FeTi5O12 [F222] was studied in r2SCAN+U, where its volume equals 11 Å³/atom.
sarcopside-type Ni3(PO4)2 [P21/c] was studied in r2SCAN+U, where its density equals 4.38 g/cm³ and its energy above competing phases equals -31 meV/atom.
Within DFT-r2SCAN, Ca2Sn [P-62m] is found to have a density of 3.40 g/cm³, an energy above competing phases of 30 meV/atom and a cohesive energy of 3.21 eV/atom. Experimentally, Ca2Sn (Pnma) has a density of 3.47 g/cm³ (single crystal, 273 K).
Li2Mn(O2)3 [R-3] was studied in r2SCAN+U, where its energy of formation equals -1.2 eV/atom.
Within r2SCAN+U, CaCu3HfTc3O12 [P21/m] is found to have a gain of the lowest order found, collinear or not, over the try's own of 9.1 meV per magnetic atom, a gain of a non-collinear order with the crystal held of 9.8 meV per magnetic atom, an angle between the nearest spins that lie on no one line of 100 °, a gain of a non-collinear order over the lowest collinear one of 9.1 meV per magnetic atom, a gain of a non-coplanar order over the lowest flat or collinear one of 0.0 meV per magnetic atom and a magnetisation with spins free to turn of 0.11 T.
Within HSE06+D3, MgGeO2(OH)2 [P21] is found to have a net moment of 0.0 μB/atom.
Within r2SCAN+D4, bismuth selenide [R-3c] is found to have a density of 7.01 g/cm³ and an energy above competing phases of 71 meV/atom. When Bi2Se3 (trigonal, R-3m) is measured, the density is 7.4 g/cm³.
lithium iron(III) pyrophosphate [C2] was studied in r2SCAN+U, where its volume equals 11 Å³/atom. As measured, LiFeP2O7 (P21) has a volume of 11.51 Å³/atom (diffraction).